Computed values

Task: estimate the r2SCAN meta-GGA result for Hf3Ta3Sn5 intermetallic (No. 194) (NM calculation).
Answer: calculated density 12.23 g/cm^3, crystal binding energy relative to isolated atoms 5.67 eV atom⁻¹ and Fermi-level density of states 0.353 per eV per atom

Task: estimate the r2SCANh result for scandium iridium oxide (Sc2IrO6) (No. 162) (remark: the magnetic order is undecided).
Answer: maximum on-site magnetic moment 1.09 Bohr magnetons, magnetization 0.00 T and energy of the lowest non-ferromagnetic order relative to the ferromagnetic state -117 meV per magnetic atom

Q: What does r2SCANh give for Y(BH4)3 (yttrium borohydride) (No. 226)?
A: The formation energy from the elements is -0.34 eV atom⁻¹.

Task: estimate the r2SCAN meta-GGA result for MgPtSn2 intermetallic (No. 44).
Answer: calculated E_gap 0.00 eV

Task: estimate the r2SCAN+rVV10 result for zinc scandium indium selenide (ZnScInSe4) (No. 140).
Answer: calculated density 5.47 g/cm^3, decomposition energy (negative if stable) 264 meV per atom, crystal binding energy relative to isolated atoms 3.69 eV atom⁻¹ and Fermi-level density of states 0.04 per eV per atom

Task: estimate the r2SCAN meta-GGA result for CoAlO3 (R-3).
Answer: average volume per atom 8.5 Å3/atom

Q: What does r2SCAN+rVV10 give for Ga2SiS5 (Cmc21)?
A: The calculated density is 3.17 g/cm^3, the decomposition energy (negative if stable) is 15 meV per atom and the crystal binding energy relative to isolated atoms is 4.06 eV atom⁻¹.

Q: What does r2SCAN meta-GGA give for KNaNpO3 (C2/m)?
A: The average volume per atom is 15.9 Å3/atom.

Q: What does r2SCAN meta-GGA give for the (2 1 0) face of Mn2PdGa8 intermetallic (No. 123)?
A: The vacuum work function is 4.28 eV.

Q: What does r2SCAN+rVV10 give for scandium niobium fluoride (ScNbF7) (No. 65)?
A: The formation energy from the elements is -3.72 eV atom⁻¹.

Task: estimate the AFQMC on cohesion (against r2SCAN) result for LiZnScN2 (P3m1).
Answer: auxiliary-field quantum Monte Carlo correction to the cohesive energy -0.03 eV atom⁻¹

Task: estimate the r2SCAN+rVV10 result for Mo2S5 (molybdenum(V) sulfide) (No. 156).
Answer: net magnetic moment μ 0.00 Bohr magnetons per atom

Task: estimate the r2SCAN+rVV10 result for IrZn2Sb (P21).
Answer: net magnetic moment μ 0.00 Bohr magnetons per atom

Q: What does r2SCAN+rVV10 give for gold chromium tin telluride (AuCrSnTe5) (No. 11)?
A: The maximum on-site magnetic moment is 3.37 Bohr magnetons, the magnetization is 0.18 T, the magnitude of the spin polarisation P at the Fermi energy is 57 % and the energy of the lowest non-ferromagnetic order relative to the ferromagnetic state is 34 meV per magnetic atom.

Task: estimate the DD-RSH-CAM with spin-orbit coupling result for wurtzite magnesium telluride.
Answer: calculated difference between the lowest direct and fundamental band gaps (E_dir − E_g) in DD-RSH-CAM 0.00 eV

Task: estimate the r2SCAN meta-GGA result for defect chalcopyrite HgAl2Se4 (I-4).
Answer: shear modulus μ 21 GPa and modulus of elasticity 53 GPa

Q: What does r2SCAN meta-GGA give for CaCN2 (calcium cyanamide) (No. 58)?
A: The average volume per atom is 13.8 Å3/atom.
In the lab, CaCN2 (R-3m) shows a volume of 14.54 Å³/atom (diffraction).

Q: What does r2SCAN meta-GGA give for magnesium beryllium phosphide (MgBe8P6) (No. 13)?
A: The average volume per atom is 13.6 Å3/atom.

Task: estimate the r2SCAN+rVV10 result for GaO(CO2)F (No. 186).
Answer: calculated density 3.20 g/cm^3, decomposition energy (negative if stable) 152 meV per atom and crystal binding energy relative to isolated atoms 5.15 eV atom⁻¹

Task: estimate the r2SCAN meta-GGA result for indium tantalum nitride (InTa3N6) (No. 146).
Answer: formation energy from the elements -0.93 eV atom⁻¹

Task: estimate the HSE06 hybrid DFT result for barium cobalt niobium nitride (BaCo2NbN3) (No. 11) (remark: the magnetic order is undecided).
Answer: net magnetic moment μ 0.58 Bohr magnetons per atom

Q: What does r2SCAN meta-GGA give for TlAgF4 (R-3m)?
A: The clamped-ion permittivity ε_∞ computed with the r2SCAN functional is 4.03.

Q: What does r2SCAN+rVV10 give for Ti2WO7 (P21/c) (no spin)?
A: The average volume per atom is 10.9 Å3/atom.

Q: What does r2SCAN+rVV10 give for palladium gallium selenide (PdGa2Se4) (No. 12)?
A: The formation energy from the elements is -0.57 eV atom⁻¹.